{"formula": "CaMnCr4Se8", "sg": "F-43m", "case": "+0.5% uniaxial strain along [111]", "xc": "r2SCAN+rVV10", "calculated band gap Eg [eV]": 0.90}
{"formula": "In4BiSb3", "sg": "P-43m", "xc": "GGA-PBEsol", "calculated band gap Eg [eV]": 0.00}
{"formula": "In4BSb5", "sg": "Imm2", "xc": "r2SCAN+D4+SOC", "density of states within about 0.2 eV of the Fermi energy [states/eV per atom]": 0.040}
{"formula": "ordered Ta0.5Nb1.5Se", "sg": "P4mm", "case": "-1.5% biaxial strain in the (001) plane", "xc": "rVV10", "lowest Γ-point phonon frequency excluding acoustic modes (imaginary reported as negative) [cm-1]": 48.83}
{"formula": "Pt4AgTi3Cu2", "sg": "Pmmm", "xc": "MACE-MPA-0 (machine-learned potential)", "volume per atom [A^3/atom]": 15.2}
{"formula": "Ba2LaRuO6", "sg": "R-3", "case": "-1.5% biaxial strain in the (0001) plane", "xc": "PBEsol+DMFT", "remark": "not the ground state", "largest persistent d-electron local moment in the paramagnet [Bohr magnetons]": 2.375, "highest instantaneous on-site magnetic moment of the d electrons [Bohr magnetons]": 2.690}
{"formula": "ScInS2", "sg": "R-3m", "xc": "PET-OMAD-S (machine-learned potential)", "Debye temperature ΘD from the average sound velocity [K]": 309.6}
{"formula": "Sc2RuPd", "sg": "Fm-3m", "xc": "vdW-DF", "remark": "doubtful: it includes the strain energy of another functional's geometry", "ΔHf [eV per atom]": -0.81}
{"formula": "Heusler YCu2In", "sg": "Fm-3m", "xc": "PET-OMAD-S (machine-learned potential)", "remark": "without LO-TO splitting", "highest phonon wavenumber at q = 0 (without LO–TO splitting) [cm-1]": 191}
{"formula": "PtPd3Mn4", "sg": "I4/mmm", "case": "-2.4% uniaxial strain along [100]", "xc": "GGA-PBEsol", "magnetic moment [μB/atom]": 0.00}
{"formula": "ScPtNiGa", "sg": "P-6m2", "xc": "r²SCAN", "volume per atom [A^3/atom]": 15.7}
{"formula": "CaGa2P2O7", "sg": "R32", "case": "on the lattice of CaGa2As2O7", "xc": "GGA-PBEsol", "lowest Γ-point phonon frequency excluding acoustic modes (imaginary reported as negative) [cm-1]": 10.27}
{"formula": "CuAlI4", "sg": "I-4", "xc": "r2SCAN+D3(BJ)", "ΔHf [eV per atom]": -0.83}
{"formula": "ordered Hf0.5Ti0.5Zn", "sg": "Fm-3m", "xc": "GGA-PBEsol", "remark": "doubtful", "EPC constant λ": 0.079, "electron mean free path λ (300 K) [nm]": 19.11}
{"formula": "BaSbO3", "sg": "R-3", "case": "-0.75% biaxial strain in the (11-20) plane", "xc": "SevenNet-0 (machine-learned potential)", "lowest Γ-point phonon frequency excluding acoustic modes (imaginary reported as negative) [cm-1]": 31.00}
{"formula": "Mg3Zn2S3Se2", "sg": "R3m", "xc": "GGA-PBEsol", "volume per atom [A^3/atom]": 22.5}
{"formula": "zincblende Si0.5Ge0.5", "sg": "F-43m", "case": "+2.4% biaxial strain in the (110) plane", "experiment": "Si0.5Ge0.5 (diamond-type random alloy, Fd-3m): highest zone-centre phonon 490 cm⁻¹ (film, 300 K, Raman scattering)", "xc": "GGA-PBEsol", "remark": "without LO-TO splitting", "highest phonon wavenumber at q = 0 (without LO–TO splitting) [cm-1]": 396}
{"formula": "Rh3PtGa2", "sg": "P-3m1", "xc": "PET-OMat-S (machine-learned potential)", "VRH shear modulus G [GPa]": 36.56, "isotropic Young's modulus in the Voigt–Reuss–Hill (VRH) scheme [GPa]": 103.2, "elastic stiffness constant C11 [GPa]": 261.6, "elastic stiffness constant C12 [GPa]": 202.5, "elastic stiffness constant C13 [GPa]": 121.6, "elastic stiffness constant C33 [GPa]": 319.3}
{"formula": "Li2CdSiSe2STe", "sg": "Cm", "case": "+1.6% biaxial strain in the (001) plane", "xc": "SevenNet-l3i5 (machine-learned potential)", "volume per atom [A^3/atom]": 25.5}
{"formula": "L12-ordered Au3Cu", "case": "+2.4% shear strain between [110] and [001]", "experiment": "unstrained Au3Cu (ordered L1_2, Pm-3m): band gap 0 eV (metallic, no gap)", "xc": "HSE", "calculated band gap Eg [eV]": 0.00}
{"formula": "MgSc2Pd3", "sg": "P4/mmm", "case": "+3.6% uniaxial strain along [110]", "xc": "PET-OMat-S (machine-learned potential)", "remark": "without LO-TO splitting", "highest phonon wavenumber at q = 0 (without LO–TO splitting) [cm-1]": 276}
{"formula": "TiGe", "sg": "P63/mmc", "xc": "GGA-PBEsol", "density of states within about 0.2 eV of the Fermi energy [states/eV per atom]": 0.281, "mean Fermi velocity ⟨vF⟩ [10⁵ m/s]": 3.527, "direction-averaged Drude plasma frequency [eV]": 2.361, "free-carrier plasma energy in the ab plane [eV]": 2.158, "Drude plasma frequency for light polarized along c [eV]": 2.722, "(ρλ)_avg over directions [10⁻¹⁶ Ω m²]": 38.62}
{"formula": "CsRbK2OI2", "sg": "I4mm", "xc": "GGA-PBEsol", "volume per atom [A^3/atom]": 37.6}
{"formula": "BaCu2Se2", "sg": "I4/mmm", "experiment": "BaCu2Se2 (Pnma): band gap 1.8 eV (powder, 295 K, diffuse reflectance)", "xc": "HSE", "calculated band gap Eg [eV]": 1.26}